Calculated properties

LaPbTe2 (P4/mmm)
functional: DFT (PBEsol)
compression modulus: 51 GPa

KLi (Pm-3m)
functional: DFT (PBEsol)
compression modulus: 6 GPa

Al4Os3Ru (No. 229)
functional: PET-OMAD-S (machine-learned potential)
transverse sound velocity v_t of the polycrystalline aggregate: 2.989 km/s
Debye temperature Θ_D from the average sound velocity: 418.8 K

ordered Na0.75Li0.25H (No. 221)
functional: DFT (PBEsol)
compression modulus: 27 GPa

hafnium carbide (No. 225), keeping the TaC lattice
functional: DFT (PBEsol)
mean distance to the closest neighbouring atom: 2.220 angstrom
mean distance between the hafnium site and the 6 closest atoms: 2.220 angstrom

ordered Mg0.5Zn0.5Se (No. 156)
functional: DFT-LDA
electron effective mass: 0.12 mₑ

wurtzite GaN (P63mc), +1.6% biaxial strain in the (11-20) plane
functional: DFT (PBEsol)
calculated bandgap energy: 1.62 eV
experiment: unstrained GaN (P63mc): band gap 3.5 eV (bulk)

ZrVC2 (P4/mmm)
functional: PET-OMAD-S (machine-learned potential)
ΔE_f: -0.55 eV/atom

nickel(II) sulfide (No. 131)
functional: DFT (PBEsol)
remark: without LO-TO splitting
highest phonon wavenumber at q = 0 (without LO–TO splitting): 421 cm⁻¹
experiment: NiS (R3m): highest zone-centre phonon 370 cm⁻¹ (Raman)

wurtzite ZnTe (P63mc)
functional: PBEsol+D3(BJ)+SOC
direction-averaged hole mass m_h (harmonic mean): 0.167 mₑ
experiment: ZnTe (zinc blende, F-43m): hole mass 0.6 m_e (single value)

AgCoCuMo (No. 216)
functional: PET-OMat-S (machine-learned potential)
polycrystalline shear modulus in the Voigt-Reuss-Hill approximation: 34.68 GPa
Hill-averaged Young's modulus: 97.39 GPa
elastic stiffness constant C11: 244.6 GPa
elastic stiffness constant C12: 101.2 GPa
elastic stiffness constant C13: 162.1 GPa
elastic stiffness constant C33: 184.1 GPa

ordered Mg0.5Zn0.5O (No. 115), -0.8% biaxial strain parallel to (100)
functional: PW91
electron effective mass: 0.26 mₑ

cubic mercuric fluoride, uniaxial ε_[111] = -2.4%, ε_⊥ = 0
functional: HSE06@PBE
calculated E_g^dir: 2.883 eV

ordered Ta0.25Nb0.75 (No. 225)
functional: PET-OMAD-S (machine-learned potential)
polycrystalline shear modulus in the Voigt-Reuss-Hill approximation: 20.84 GPa
Hill-averaged Young's modulus: 59.81 GPa
highest phonon frequency at q = 0 for the cell used in the calculation: 206.2 cm⁻¹
ΔE_mix vs. Im-3m Nb and Im-3m Ta: 4.155 meV/atom
ν (Hill average): 0.435
longitudinal sound velocity v_l (polycrystalline): 4.087 km/s

AlCu (No. 194)
functional: r2SCAN meta-GGA
in-plane ρλ product: 13.38 10⁻¹⁶ Ω m²
c-axis resistivity scaling figure of merit (ρ_0λ): 11.84 10⁻¹⁶ Ω m²

fluorite-type Ga2Pt
functional: r2SCAN meta-GGA
resistivity ρ at 300 K: 10.8 μΩ cm
experiment: resistivity 19.05 μΩ cm (single crystal, 293 K, four-probe)

ordered AlAs0.5Sb0.5 (No. 115), +0.75% biaxial strain parallel to (001)
functional: PBE+D3(BJ)
calculated E_g^dir: 0.704 eV

zinc-blende SiGe (F-43m)
functional: GFN1-xTB (tight binding)
remark: without LO-TO splitting
highest phonon wavenumber at q = 0 (without LO–TO splitting): 332 cm⁻¹
experiment: Si0.5Ge0.5 (diamond-type random alloy, Fd-3m): highest zone-centre phonon 490 cm⁻¹ (film, 300 K, Raman scattering)

AlB2-type NbB2 (P6/mmm)
functional: r2SCAN meta-GGA
remark: doubtful
DOS near E_F (about ±0.4 eV): 0.300 states/eV per atom

AsB3N4 (No. 215)
functional: GFN1-xTB (tight binding)
calculated bandgap energy: 0.40 eV

Al3IrNiRu (No. 99)
functional: DFT (PBEsol)
ΔE_f: -0.79 eV/atom

AuInPd2 (No. 164), keeping the AuAg2In lattice
functional: DFT (PBEsol)
direction-averaged ρλ: 11.29 10⁻¹⁶ Ω m²
in-plane ρλ product: 9.779 10⁻¹⁶ Ω m²
c-axis resistivity scaling figure of merit (ρ_0λ): 16.31 10⁻¹⁶ Ω m²
ν (Hill average): 0.374
longitudinal sound velocity v_l (polycrystalline): 3.108 km/s
transverse sound velocity v_t of the polycrystalline aggregate: 1.396 km/s

C2HfSi (No. 160)
functional: SCAN
remark: doubtful
direction-averaged hole mass m_h (harmonic mean): 1.315 mₑ

ordered Ge0.75Si0.25 (No. 115), ε_[001] = +4.5%, uniaxial
functional: DFT (PBEsol)
compression modulus: 67 GPa